Calculated properties

Compound & Space group & System & experiment & Functional & Remark & Result \\
\hline
Sb4Se3SI4 & Pm & - & - & PBE+D3(BJ) & - & volume 30.3 Å³/atom \\
rock-salt indium monotelluride & - & - & volume = 29.22 Å³/atom (diffraction) & MACE-MPA-0 (machine-learned potential) & - & volume 31.2 Å³/atom \\
HfZrTi2N4 & R-3m & - & - & DFT-PBEsol & - & density of states within about 0.2 eV of the Fermi level 0.383 states/eV per atom \\
GeSb2S4 & - & ultrathin sheet & - & PBE0@PBE & doubtful & electron affinity 5.42 eV \\
cubic strontium titanium oxide & - & neutral V_Ti, periodic cell with 35 atoms & - & DFT-r2SCAN & - & largest spin moment on one atom 0.317 μB \\
Zr2PtNiSn2 intermetallic & R3m & neutral Ni_i, periodic cell with 24 atoms & - & DFT-PBEsol & - & largest shift of a host atom 0.083 Å \\
ordered Al0.5Ga0.5Te0.5Se0.5 & Pm & - & - & PBE+D3(BJ) & - & density 4.625 g/cm³; mean distance to the nearest neighbour 2.515 Å; mean distance from Al to its 4 nearest neighbours 2.532 Å; mean distance from Ga to its 4 nearest neighbours 2.584 Å \\
ordered SnSSe0.5Te0.5 & P1 & Br_S (site 4 of 4), 1 out of 8 & - & optB88-vdW & doubtful: it includes the strain energy of another functional's geometry & substitution energy -0.67 eV \\
CoNiAl2 intermetallic & P4/mmm & - & - & DFT-PBE & - & net moment 0.13 μB/atom \\
dibarium nitride (Ba2N) & R-3m & (10-11) face, 10.1 Å slab & - & DFT-r2SCAN & - & density of states within about 0.2 eV of the Fermi level 0.459 states/eV per atom \\
ordered Mg0.2Hg0.2Zn0.6S & Cm & - & - & HSE06@PBE & - & theoretical widest gap near the Fermi level 2.021 eV; theoretical gap between filled and empty levels 2.021 eV \\
Y3LiS3TeSe & P-6 & - & - & DFT-PBE & - & energy of formation -1.47 eV/atom \\
TaMoS2Se2 & P-6m2 & Bi substituting for Ta, 1 in 4 & - & rev-vdW-DF2 & - & substitution energy 4.63 eV \\
Ga2NAs(100) slab & Pmn21 & 5.4 Å slab & - & PBEsol+D3(BJ) & - & electron affinity 4.29 eV \\
BFN (Ba2FeNbO6) & P4/mmm & neutral V_O (next to 2 Nb), 30-atom cell, μ_i = μ_i(pure element) & - & DFT-PBEsol & not the ground state & defect formation energy 5.28 eV \\
gallium telluride (Ga7Te10) & R32 & Sb_Te (site 2 of 5), 1 out of 20 & - & SevenNet-l3i5 (machine-learned potential) & - & substitution energy 0.08 eV \\
CdGeBr4Cl2 & - & ultrathin sheet & - & SevenNet-0 (machine-learned potential) & doubtful: the cell and its end members may not have kept one structure & energy of mixing from CdGeBr6 and CdGeCl6 as such sheets 3.628 meV/atom \\
Y4AsPSe3 & P-6m2 & - & - & DFT (LDA) & doubtful: the cell and its end members may not have kept one structure & energy of mixing from Y4As2Se3 and Y4P2Se3 in the P-6m2 structure -4.528 meV/atom \\
diamond cubic silicon & - & - & band gap = 1.11 eV (diamond, 298 K) & HSE06@PBE & - & theoretical band gap 1.12 eV \\
indium gallium aluminum phosphide (InGa2Al3P6) & P31m & - & - & DFT (LDA) & - & energy of formation -0.49 eV/atom \\
yttrium vanadium silicide (YVSi2) & Pmc21 & (110) face, 9.2 Å slab & - & PET-OMat-S (machine-learned potential) & - & surface energy 1.00 J/m2 \\
face-centered cubic aluminum(001) slab & - & 14.1 Å slab & work function = 4.41 eV (fcc, (001) face) & DFT-PBEsol & - & work function 4.27 eV \\
ordered MoSe0.5S1.5 & Cm & - & - & PBE+D3(BJ) & - & lattice constant a 25.14 Å; lattice constant b 3.180 Å; lattice constant c 5.503 Å; density 5.679 g/cm³; mean distance to the nearest neighbour 2.419 Å; β of the conventional cell 102.5 ° \\
cubic barium chloride(111) slab & - & 8.4 Å slab & - & HSE06@PBE & - & ionization energy 8.08 eV \\